First-principles data

1. HfSnSSe3 (space group P3m1), +1% biaxial strain in the (0001) plane: TPSS theoretical E_g^dir 1.313 eV
2. Sn (space group P63/mmc): PET-MAD-S 1.6 (machine-learned potential) volume per atom 35.6 Å^3/atom [experiment: Sn (I41/amd): volume 27.05 Å³/atom (diffraction)]
3. orthorhombic MgZn₃S₄ (space group Pmm2, orthorhombic), (001) plane strained biaxially by +3%, remaining dimensions unchanged: GGA-PBE theoretical electronic band gap 1.97 eV [experiment: Zn0.75Mg0.25S (alloy, P63mc): band gap 3.95 eV (film, 300 K, optical transmission)]
4. tetragonal TaNbN (space group P4/nmm, tetragonal): MACE-MPA-0 (machine-learned potential) volume per atom 13.2 Å^3/atom
5. Al2NP (space group P3m1): PET-OMAD-S (machine-learned potential) Voigt–Reuss–Hill shear modulus 45.91 GPa, E_Hill 121.1 GPa, C11 168.0 GPa, C12 76.11 GPa, C13 66.51 GPa, C33 264.6 GPa
6. monoclinic InAg₇S₄ (space group C2/m, monoclinic): LDA (remark: doubtful: the gap is so narrow that the bands may be inverted) average electron effective mass 0.14 m_e
7. WMo2ReS8 (space group Pmm2), -2.4% uniaxial strain along [010]: GFN1-xTB (tight binding) (remark: doubtful: it relaxed to a cell whose proportions differ from the given one's by over 8%) theoretical electronic band gap 0.00 eV
8. cubic Dy₃Co₃As₄ (space group I4̄3d, cubic): GGA-PBE ΔH_f -0.75 eV atom⁻¹